First-principles data

Calculations on monoclinic Si₂GeP₄ [P2₁/m, monoclinic] with PET-OMAD-S (machine-learned potential) yield a volume of 21.7 Å³ per atom. With DFT-LDA, we obtain for trigonal InGa₃Se₃S [P3m1, trigonal] (-2.4% (0001) biaxial strain) a hole mass (harmonic mean over directions) of 0.256 m_e. With PBE+U, we obtain for orthorhombic HgCoF₄ [Pbcn, orthorhombic] a lattice constant a of 4.719 Å, a lattice constant b of 13.62 Å and a lattice constant c of 5.311 Å. With GGA-PBEsol, we obtain for tetragonal SnGePb₁₄ [P-4m2, tetragonal] a formation energy of 0.30 eV per atom. Calculations on rhombohedral HfSnO₄ [R-3m, rhombohedral] (external pressure of 5 GPa) with GGA-PBEsol yield a volume of 10.6 Å³ per atom. As measured, unstrained HfO2 (monoclinic, P21/c) has a smallest direct gap of 5.61 eV (powder, 300 K, diffuse reflectance). With GW (G0W0@PBE), we obtain for HfO2 [P42/nmc] (+3% uniaxial strain along [001], other dimensions held) a theoretical smallest direct gap of 6.427 eV. As measured, PtS2 (P-3m1) has a highest zone-centre phonon of 343 cm⁻¹ (film, Raman). Calculations on trigonal PtS₂ [P-3m1, trigonal] (ε_biax = +1.6% in the (0001) plane, all other strains zero) with PBE+D3(BJ) (remark: without LO-TO splitting) yield a highest zone-center phonon of 320 cm⁻¹. Calculations on NiAs-type RhTe with GGA-PBEsol (remark: doubtful) yield a mean Fermi velocity of 5.061 10⁵ m/s. With PBE+U, we obtain for monoclinic CoAs₃O₉ [Cc, monoclinic] a lattice constant a of 11.91 Å, a lattice constant b of 7.046 Å, a lattice constant c of 9.953 Å and a β of the conventional cell of 93.50 °. Calculations on spinel Lu₂CdSe₄ with GGA-PBE yield a hole mass (harmonic mean over directions) of 0.289 m_e. With GGA-PBEsol, we obtain for SrCaAl4Si4 [P2/m] (-3% biaxial strain in the (001) plane, other dimensions held) (remark: doubtful) a density of states within about 0.2 eV of the Fermi level of 0.113 states/eV per atom. Calculations on monoclinic Cd₅HgS₃Se₃ [Cm, monoclinic] with GGA-PBE yield an electron effective mass of 0.05 electron masses. With PBEsol+D3(BJ), we obtain for InAlPAs [Pmm2] (+4.5% shear strain between [100] and [001]) an electron effective mass of 0.29 electron masses. With r²SCAN, we obtain for rhombohedral Sn₃Si₇ [R3m, rhombohedral] a lattice constant a of 4.089 Å, a lattice constant c of 50.28 Å, a density of 3.782 g/cm³, a mean distance to the nearest neighbour of 2.449 Å, a shortest distance from Sn to its first shell of neighbours of 2.543 Å and a longest distance from Sn to its first shell of neighbours of 2.610 Å. Calculations on W2GeSi3 [Cmmm] (at 2.5 GPa) with GGA-PBEsol yield a lattice constant a of 4.550 Å, a lattice constant b of 7.880 Å, a lattice constant c of 9.102 Å, a density of 10.68 g/cm³, a mean distance to the nearest neighbour of 2.595 Å and a shortest distance from Si to its first shell of neighbours of 2.583 Å. Calculations on monoclinic BaNi₂GeAs [C2/m, monoclinic] (C2/m chemical order, 56% hetero-pairs) with WC yield a density of states within about 0.4 eV of the Fermi level of 0.610 states/eV per atom.